DFT results

PBEsol run on MnIr2Sn (space group Fm-3m), on the lattice of MnIr2Ga finished: average nearest-neighbor distance ⟨dNN⟩ = 2.603 angstrom, average distance from the Sn site to its 8 nearest neighbors = 2.603 angstrom
PBEsol run on Co2CuAl (space group P4/mmm) finished: mean atomic volume = 11 A^3/atom
PBEsol run on Cs4CrGeBr12 (space group #166), uniaxial [0001] strain of -3% finished: lattice constant a = 7.536 angstrom, lattice parameter c = 35.57 angstrom, crystal density = 4.599 g/cm³, average nearest-neighbor distance ⟨dNN⟩ = 2.737 angstrom, shortest center-to-vertex distance in the Cr coordination polyhedron = 2.453 angstrom, longest Cr–neighbour distance in the first coordination sphere = 2.453 angstrom
r2SCAN run on zinc-blende HgSe (space group F-43m), +1.5% shear strain between [001] and [110] finished: strain energy per atom = 0.414 meV atom⁻¹, shear stress = 0.307 GPa
PBEsol run on DyCu2Si2 (space group I4/mmm), +2% uniaxial strain along [001], other dimensions held finished: stress along the uniaxial loading direction (positive for tension) = 4.349 GPa
r2SCAN run on La2Zn5In3 (space group P-4m2) finished: ΔHf = -0.4 eV/atom
PBEsol+D3 run on AgCuS (space group Cmcm) (remark: doubtful: it relaxed to a cell whose proportions differ from the given one's by over 8%) finished: mean atomic volume = 17 A^3/atom [experiment: volume = 18.00 Å³/atom (diffraction)]
PBEsol run on Hg7S2Te5 (space group R3m) finished: ΔHf = -0.1 eV/atom